DFT results

compound & symmetry & case & experimental value & method & remark & result \\
\hline
ScV2N2Br & P-6m2 & - & - & PET-OMat-S (machine-learned potential) & - & VRH shear modulus G 90.81 GPa; Hill-averaged Young's modulus 216.3 GPa; elastic constant C11 241.9 GPa; elastic constant C12 27.68 GPa; elastic constant C13 42.07 GPa; elastic constant C33 366.4 GPa \\
Cr3SiO8 & No. 47 & - & - & DFT (LDA) & - & total magnetic moment per atom 0.50 μB/atom \\
ZnSn3O4 & No. 107 & uniaxially strained by +2% along [001] & - & PBE+D3(BJ) & without LO-TO splitting & maximum zone-center phonon frequency (no LO-TO splitting) 554 cm^-1 \\
FeSi-type manganese monosilicide & - & - & ordered moment = 0.4 μB (cubic B20, for Mn, 0 K) & DFT (LDA) & - & mean density of states in a window of roughly ±0.2 eV centred on EF 0.685 states/eV per atom; spin polarization near the Fermi level -39.97 %; largest atomic spin magnetic moment 1.101 Bohr magnetons \\
Ag2CO3 & C2/c & on the lattice of K2CO3 & - & r2SCAN+D3(BJ) & doubtful & hole conductivity effective mass (directional harmonic mean) 6.811 m0 \\
Mn3AuZn2 & Cmmm & - & - & DFT-PBE & - & mean density of states in a window of roughly ±0.2 eV centred on EF 0.827 states/eV per atom; spin polarization near the Fermi level -61.66 %; largest atomic spin magnetic moment 3.305 Bohr magnetons \\
SrBaHf2O6 & No. 123 & - & - & DFT-PBE & doubtful: it includes the strain energy of another functional's geometry & formation energy -3.42 eV/atom \\
ZrTi2 & No. 191 & under biaxial strain of +1% in the (0001) plane & - & DFT-PBEsol & - & mean density of states in a window of roughly ±0.2 eV centred on EF 1.097 states/eV per atom; Fermi-surface average of vF 2.390 10⁵ m/s; E_strain 1.647 meV/atom; average in-plane stress (tensile positive) 2.204 GPa \\
MoV3O8 & C2/m & +0.75% biaxial strain in the (001) plane & - & DFT-HSE06 & - & largest atomic spin magnetic moment 1.382 Bohr magnetons \\
Ti2NbCo8Cu & No. 25 & under biaxial strain of +1% in the (001) plane & - & MACE-MPA-0 (machine-learned potential) & - & cell volume per atom 12.5 Å³/atom \\
Zn3CdS3Se & No. 38 & - & - & PBE+D3(BJ) & - & calculated bandgap energy 1.00 eV \\
CoAgCu4 & No. 6 & - & - & SevenNet-l3i5 (machine-learned potential) & - & lowest optical phonon frequency at Γ (imaginary shown as negative) 53.26 cm^-1 \\
Sc4In3N7 & No. 166 & R-3m ordering, 29% unlike pairs & - & vdW-DF & - & formation energy -1.16 eV/atom \\
HgBr2 & P42/nmc & - & HgBr2 (Cmc21): volume = 32.73 Å³/atom (diffraction) & r2SCAN+D3(BJ) & - & cell volume per atom 33.0 Å³/atom \\
AgO & P42/mmc & - & Ag2O2 (P21/c): formation enthalpy = -24.3 kJ/mol (single crystal, 298 K) & MACE-MPA-0 (machine-learned potential) & - & formation energy -0.23 eV/atom \\
Sn3Ge5 & No. 215 & using the Sn3Si5 cell parameters & - & DFT-r2SCAN & - & density of states at the Fermi level 0.010 states/eV per atom \\
2H-silver cobalt oxide & No. 194 & +2.25% (0001) biaxial strain, out-of-plane dimension fixed & - & SevenNet-0 (machine-learned potential) & without LO-TO splitting & maximum zone-center phonon frequency (no LO-TO splitting) 448 cm^-1 \\
SnSi2Ge3 & Imm2 & - & - & DFT-PBEsol & - & cell volume per atom 23.4 Å³/atom \\
La2Ni8GaCu & P-6m2 & - & - & DFT (LDA) & - & cell volume per atom 13.7 Å³/atom \\
Au4PbGeP4 & Amm2 & - & - & DFT-PBE & - & cell volume per atom 21.1 Å³/atom \\
Pt3RhAl4 & R3 & - & - & PET-OMat-S (machine-learned potential) & - & elastic constant C44 74.79 GPa; ν_VRH 0.321; longitudinal sound velocity vl (polycrystalline) 4.990 km/s; vt (polycrystal) 2.563 km/s; Debye temperature (elastic) 349.8 K \\
MnNiP & No. 189 & - & - & DFT-PBEsol & - & mean density of states in a window of roughly ±0.2 eV centred on EF 0.611 states/eV per atom; spin polarization near the Fermi level -64.48 %; largest atomic spin magnetic moment 2.263 Bohr magnetons \\
TiNiSi & F-43m & -3.6% biaxial strain in the (110) plane & - & GW (G0W0@PBE) & - & calculated bandgap energy 0.92 eV \\
SrCaHf2O6 & No. 99 & - & - & DFT-PBEsol & - & calculated bandgap energy 3.64 eV \\